With HSE06+D3, we obtain for C4H5NO3 in P212121 (at 1 GPa) a lattice parameter a of 5.315 Å, a lattice parameter b of 7.037 Å, a lattice parameter c of 12.05 Å, a theoretical density of 1.696 g cm⁻³, an average nearest-neighbor distance of 1.135 Å and a minimum distance from H to its nearest neighbors of 1.004 Å. Experimentally, C4H5NO3 (P212121) has a = 5.427, b = 7.242, c = 12.445 Å (133 K, diffraction, on the paper's own axes).
Calculations on Ti6NiS2 in P-62m with PET-OMat-S (machine-learned potential) yield a lowest Γ-point phonon frequency excluding acoustic modes (imaginary reported as negative) of 138.0 1/cm.
Calculations on Ti in Fm-3m with EAM (force field) yield a volume per atom of 18 Å³ per atom. Experimentally, Ti (P63/mmc) has a volume of 17.66 Å³/atom (diffraction).
With r2SCAN+rVV10, we obtain for ScYAl2N4 in Cmmm (at 6 GPa) a volume per atom of 11 Å³ per atom.